Calculated properties

When YInB2N4 [P2/m] is calculated with HSE06@PBE, the calculated Eg is 3.23 eV.
When wurtzite SiGe [P63mc] is calculated with DFT-PBEsol, the calculated Eg is 0.35 eV. Measurements on Si0.5Ge0.5 (alloy, amorphous) find an optical gap of 1.45 eV (film, hydrogenated a-Si,Ge:H, about 50 at.% Ge, glow discharge, Tauc plot).
When ST12 C is calculated with GW (G₀W₀@PBE), the calculated Eg is 6.25 eV. Measurements on C (diamond, Fd-3m) find a band gap of 5.5 eV.
We ran DFT-PBEsol on InCl [Cmcm] (+1.2% uniaxial strain along [010]) (remark: doubtful) and found that its static εr is 48.6.
When RhCo2Pt3 [P4/mmm] (+0.5% uniaxial strain along [100]) is calculated with DFT-PBE, the net magnetic moment μ is 0.80 Bohr magnetons per atom.
When In3Al2As4Sb [R3m] is calculated with DFT-PBE, the cell volume per atom is 28.4 A^3/atom.
When PtLiAu2 [P2/m] is calculated with MACE-MPA-0 (machine-learned potential), the lowest zone-centre optic mode frequency (negative when imaginary) is 30.36 cm^-1.
We ran DFT-PBEsol on Sc3AlN4 [P4/mmm] (+2.4% uniaxial strain along [110]) and found that its strain energy is 6.129 meV per atom and its uniaxial stress (tension positive) is 7.640 GPa.
When YNbO4 [I41md] is calculated with DFT-PBE (remark: doubtful), the electron effective mass m* is 2.77 m₀.
We ran PBE+U on EuCo9Si2 [I4_1/amd] and found that its net magnetic moment μ is 0.26 Bohr magnetons per atom.
When rock-salt CaSe is calculated with GW (G₀W₀@PBE), the calculated Eg is 3.73 eV. In experiments on CaSe (Fm-3m), the band gap is 3.85 eV (NaCl structure, 2 K, indirect, X-Gamma).
When NaMoS3 [Pm-3m] (at 1.5 GPa) is calculated with rSCAN, the cell volume per atom is 20.7 A^3/atom.
When InGa3Sb4 [P3m1] (+3% biaxial strain in the (0001) plane) is calculated with DFT-PBEsol, the strain energy is 16.70 meV per atom and the mean in-plane stress σ∥ (positive = tensile) is 2.852 GPa.
When NbWS4 [Cm] is calculated with optB88-vdW, the density of electronic states g(E) within roughly 0.2 eV on either side of the Fermi level is 0.449 states/eV per atom.
When θ-TaN (+1.5% biaxial strain in the (0001) plane) is calculated with SevenNet-0 (machine-learned potential), the cell volume per atom is 11.2 A^3/atom. Measurements on unstrained TaN (P-6m2) find a volume of 10.78 Å³/atom (diffraction).
We ran PET-MAD-S 1.6 (machine-learned potential) on HfSnGeSi3N8 [Pm] (at 6 GPa) and found that its cell volume per atom is 12.0 A^3/atom.
When ordered EuCd0.5Zn0.5 [P4/mmm] (at 3 GPa) is calculated with DFT-PBEsol (remark: doubtful), the density of electronic states g(E) within roughly 0.2 eV on either side of the Fermi level is 1.426 states/eV per atom and the spin polarisation in the vicinity of the Fermi level is 66.99 %.
We ran DFT-PBEsol on InAl2As2Sb [Imm2] and found that its cell volume per atom is 26.4 A^3/atom.
We ran DFT-r2SCAN on Sn4ZrGe5 [R3m] and found that its enthalpy of formation is 0.13 eV atom⁻¹.
We ran GFN1-xTB (tight binding) on ordered Sn0.25Si0.25Ge0.5 [Pm] (+1.5% shear strain between [001] and [010]) and found that its strain energy is 0.499 meV per atom and its tangential stress is 0.418 GPa.
We ran DFT-PBEsol on Ga2Al2PAs3 [Cm] (-1% uniaxial strain along [100]) and found that its distance from P to its farthest first-shell neighbor is 2.393 Å and its mean lateral strain ε_lat is 0.215 %.
We ran HSEsol on ScGaO3 [C2/m] and found that its calculated Eg is 4.98 eV.
When ordered Zr0.5Hf0.5S2 [P-4m2] is calculated with DFT-PBEsol, the enthalpy of formation is -1.39 eV atom⁻¹.
We ran DFT-PBEsol on AgAuY2O4 [P-6m2] and found that its cell volume per atom is 16.2 A^3/atom.